Calculated properties

At the GFN1-xTB (tight binding) level, Si4C2SnGe in Pm, no. 6 (superlattice, 1/1 stacking) shows an atomic volume of 17.3 Å^3/atom.
According to PET-OMAD-S (machine-learned potential), Ta6SnSb in F4132 (2 + 2 superlattice) has an atomic volume of 18.0 Å^3/atom.
At the SevenNet-0 (machine-learned potential) level, antiperovskite ZnCCo3 shows an atomic volume of 10.5 Å^3/atom.
According to MACE-MPA-0 (machine-learned potential), Ti2TaNbMo4 in P2/m, no. 10 (superlattice, 1/1 stacking) has an atomic volume of 16.4 Å^3/atom.
According to PW91, MoWSi2C4 in P3m1, no. 156 (superlattice, 1/1 stacking) has an atomic volume of 11.8 Å^3/atom.
At the GFN1-xTB (tight binding) level, Al2Ga2SbAs3 in R3m, no. 160 shows an atomic volume of 23.9 Å^3/atom.
According to MEAM (force field), fcc Ni has an atomic volume of 10.9 Å^3/atom. Experiment gives it a volume of 10.94 Å³/atom (293 K, diffraction).
According to GGA-PBE, Ta2CN in P-62m, no. 189 (superlattice, 2/2 stacking) has an atomic volume of 11.9 Å^3/atom.
According to rev-vdW-DF2, MnSTe in P2/m, no. 10 has an atomic volume of 20.9 Å^3/atom.
At the PBE+D3 level, 2H-AlN shows an atomic volume of 10.5 Å^3/atom. Experiment gives it a volume of 10.43 Å³/atom (diffraction).
At the PET-MAD-S 1.6 (machine-learned potential) level, Cd3HgSeSTe2 in P3m1 (2 + 2 superlattice) shows an atomic volume of 31.2 Å^3/atom.
At the GGA-PBE level, PdPtGe2 in Pmc2_1, no. 26 (superlattice, 1/1 stacking) shows an atomic volume of 16.7 Å^3/atom.
At the r²SCAN level, delafossite ScAgO2 in R-3m, no. 166 shows an atomic volume of 13.9 Å^3/atom.
According to GGA-PBE, Li2SrTaNbO7 in P4/mmm (2 + 2 superlattice) has an atomic volume of 12.1 Å^3/atom.
At the PET-OMat-S (machine-learned potential) level, Al4P2AsSb in I-4, no. 82 shows an atomic volume of 23.6 Å^3/atom.
At the PET-OMAD-S+D3(BJ) (machine-learned potential) level, ordered HgTe0.5Se0.5 in P3m1, no. 156 (superlattice, 3/3 stacking) shows an atomic volume of 30.5 Å^3/atom.
At the GGA-PBEsol level, In2ScGaN4 in P3m1, no. 156 (superlattice, 1/1 stacking) shows an atomic volume of 14.1 Å^3/atom.
According to PET-OMat-S (machine-learned potential), FeCo2 in P-6m2, no. 187 has an atomic volume of 10.8 Å^3/atom.
According to RPBE, B2 KCl in Pm-3m, no. 221 has an atomic volume of 30.7 Å^3/atom. As measured, KCl (Fm-3m) has a volume of 31.08 Å³/atom (298 K, diffraction).
According to PET-MAD-S 1.6 (machine-learned potential), WSiGe in Cmmm, no. 65 (superlattice, 1/1 stacking) has an atomic volume of 14.2 Å^3/atom.
At the GGA-PBEsol level, NiCuAl in P3m1, no. 156 shows an atomic volume of 12.1 Å^3/atom.
At the GGA-PBE level, HfTiZr2N4 in Cm, no. 8 (superlattice, 1/1 stacking) shows an atomic volume of 11.5 Å^3/atom.
At the GGA-PBE level, NiAgCu2Al2 in P4mm (2 + 2 superlattice) shows an atomic volume of 13.5 Å^3/atom.
At the LDA level, Mn3InC in Pm-3m, no. 221 shows an atomic volume of 11.2 Å^3/atom.
At the PBE+D3(BJ) level, HfZrS2Se2 in P3m1, no. 156 (superlattice, 2/2 stacking) shows an atomic volume of 23.0 Å^3/atom.
At the PET-OMat-S (machine-learned potential) level, InGaSb2 in P-4m2 (2 + 2 superlattice) shows an atomic volume of 33.2 Å^3/atom.
According to GGA-PBE, tetragonal PbTiO3 has an atomic volume of 14.1 Å^3/atom. As measured, it has a volume of 12.67 Å³/atom (158 K, diffraction).
At the PBE+rVV10L level, Ca2TeSe in P4/mmm (1 + 1 superlattice) shows an atomic volume of 29.2 Å^3/atom.
According to PET-OMat-S (machine-learned potential), FeCoPt4Ni2 in Pmmm, no. 47 (superlattice, 1/1 stacking) has an atomic volume of 13.2 Å^3/atom.
According to MACE-MPA-0 (machine-learned potential), Co2Ni2SiGe3 in P1, no. 1 (superlattice, 2/2 stacking) has an atomic volume of 13.1 Å^3/atom.
According to GGA-PBE, HgMgSeTe in Pmm2 has an atomic volume of 32.1 Å^3/atom.
At the r²SCAN level, IrPd in P4/mmm, no. 123 (superlattice, 1/1 stacking) shows an atomic volume of 14.5 Å^3/atom.